DFT results

formula & symmetry & case & method & result & lab value \\
\hline
SnPbLa2O6 & R-3, rhombohedral & - & HSEsol & calculated E_g^dir 3.921 eV & - \\
RbSc2Cl7 & Cmmm & -1.5% biaxial strain in the (001) plane & evGW@r2SCAN & calculated E_g^dir 6.476 eV & - \\
Al4PAs3 & R3m, rhombohedral & under biaxial strain of +2% in the (0001) plane, other dimensions fixed & DD-r2SCANH & calculated E_g^dir 2.784 eV & - \\
AlScN2 & C2/m, monoclinic & - & HISS & calculated E_g^dir 4.346 eV & - \\
BaSi6N8O & Imm2, orthorhombic & biaxially strained by -1.2% in the (001) plane & B3LYP & calculated E_g^dir 6.240 eV & - \\
LiInSe2 & P-4m2 & on the lattice of LiGaSe2 & DFT-LDA & calculated E_g^dir 1.321 eV & unstrained LiInSe2 (Pna21): band gap 2.86 eV \\
Pb4SSe3 & R-3m & - & mTASK & calculated E_g^dir 1.347 eV & - \\
FrRb2TaO4 & I-42m & - & HISS & calculated E_g^dir 5.544 eV & - \\
AlBAs2 & P-4m2, tetragonal & biaxially strained by -1% in the (001) plane & mBJ+SOC & calculated E_g^dir 1.262 eV & - \\
Al5P2As3 & I-4m2 & at 1.5 GPa & DFT-LDA & calculated E_g^dir 1.449 eV & - \\
Bi2Ba4O & I4mm, tetragonal & at the lattice parameters of Sr4Bi2O & r2SCAN meta-GGA & calculated E_g^dir 0.546 eV & - \\
Cs2Sr2PBi & P4mm, tetragonal & biaxially strained by -1.5% in the (100) plane & HSE12 & calculated E_g^dir 1.760 eV & - \\
PtHfSSe3 & P3m1, trigonal & biaxially strained by +1.5% in the (0001) plane & DFT-LDA & calculated E_g^dir 0.894 eV & - \\
In2LiNaTe4 & I-4, tetragonal & - & r2SCAN+D3(BJ) & calculated E_g^dir 1.881 eV & - \\
ZnBeS2 & P3m1, trigonal & -3% strain along the [1-100] axis, no transverse cell relaxation & HSE06 hybrid DFT & calculated E_g^dir 4.299 eV & - \\
GaBr2I & P-1 & at 4 GPa & HSE06+D3 & calculated E_g^dir 3.639 eV & - \\
Ga4InPAs4 & R3m, rhombohedral & at a pressure of 3 GPa & HSE06 hybrid DFT & calculated E_g^dir 1.139 eV & - \\
WO3 & Pbcm & -0.75% uniaxial strain along [100] & HISS+SOC & calculated E_g^dir 3.276 eV & unstrained WO3 (P21/c): smallest direct gap 3.5 eV (direct optical gap, photoelectrochemical) \\
MgLiRbS2 & I-4m2, tetragonal & - & HSE06 hybrid DFT & calculated E_g^dir 4.460 eV & - \\
gamma-Si3N4 & Fd-3m & +1.5% uniaxial strain along [111] & LAK & calculated E_g^dir 4.277 eV & unstrained Si3N4 (cubic spinel, Fd-3m): band gap 4.8 eV (powder, soft X-ray absorption and emission spectroscopy) \\
MgSnSeO6 & P312 & - & HSE06 hybrid DFT & calculated E_g^dir 3.808 eV & - \\
BeS & P-3m1 & -2% biaxial strain in the (0001) plane & HSE06+D3 & calculated E_g^dir 5.979 eV; strain energy 9.193 meV atom⁻¹; mean biaxial stress (tension positive) -4.784 GPa & - \\
Zn3PbHgS3Te2 & Cm, monoclinic & - & HSE06 hybrid DFT & calculated E_g^dir 1.828 eV & - \\
α-germanium telluride & - & +0.75% [0001]/[1-100] shear strain & HISS+SOC & calculated E_g^dir 1.202 eV; strain energy 0.154 meV atom⁻¹; shear stress component 0.239 GPa & - \\